formula; symmetry; system; theory; remark; result; experimental value
Au2P3; C2/m, monoclinic; at 4.5 GPa; PBE; -; "longest Au–X distance (X = first-shell neighbor) 2.336 Å; volumetric strain -4.933 %"; -
Sn4SSeTe2; Pm; -; rev-vdW-DF2; -; volume 29.2 Å³/atom; -
Sb; I41/amd; -; PBEsol; -; volume 28.2 Å³/atom; Sb (R-3m): volume 29.99 Å³/atom (78 K, diffraction)
Ba3Mn2O8; R-3m, rhombohedral; -; PBEsol; -; maximum site-projected spin moment 1.573 μ_B; -
MoFeCu2; Pmmm, orthorhombic; -; WC; doubtful: it includes the strain energy of another functional's geometry; E_f 0.25 eV atom⁻¹; -
La3TaO7; C2221; -; MACE-MPA-0 (machine-learned potential); -; volume 15.5 Å³/atom; -
Mg2SnTiO6; P4/mmm, tetragonal; -; MACE-MPA-0 (machine-learned potential); -; volume 12.2 Å³/atom; -
Sn3As4; P63/m, hexagonal; -; PBE; -; "mass per unit volume 4.623 g/cm³; mean distance to the closest neighbouring atom 2.677 Å; unit cell dimension a 11.21 Å; cell length c 4.332 Å; ⟨d⟩ from the As site to its 3 NNs 2.690 Å"; -
Ta; Fm-3m; -; PBE; -; "N(E) within ~0.2 eV of E_F 1.226 states/eV per atom; average v_F 5.533 10⁵ m/s"; -
AuInO2; P3m1; -; MACE-MPA-0 (machine-learned potential); -; volume 18.1 Å³/atom; -
AlBN2; P3m1; -3.6% biaxial strain in the (0001) plane, other dimensions held; PBE; without LO-TO splitting; highest-frequency Γ mode without LO–TO splitting 1041 1/cm; -
CoNiGe2; Pmn21, orthorhombic; -; WC; -; N(E) within ~0.2 eV of E_F 0.401 states/eV per atom; -
Ba2ZrTiO6; Amm2; +2% biaxial strain in the (100) plane; r²SCAN+rVV10; without LO-TO splitting; highest-frequency Γ mode without LO–TO splitting 740 1/cm; -
MgAl2SiO6; P-3m1, trigonal; -; PBEsol+D3(BJ); -; directional harmonic mean hole mass ⟨1/m_h*⟩⁻¹ 1.253 mₑ; -
GeBrI; -; nanosheet; r2SCAN; doubtful; conduction band minimum below the vacuum level 4.06 eV; -
V2CSi; R-3m; +2.25% biaxial strain in the (0001) plane; LDA; doubtful: the average over energy may be far from the value at the Fermi level itself, and can even change the other way; N(E) within ~0.2 eV of E_F 1.026 states/eV per atom; -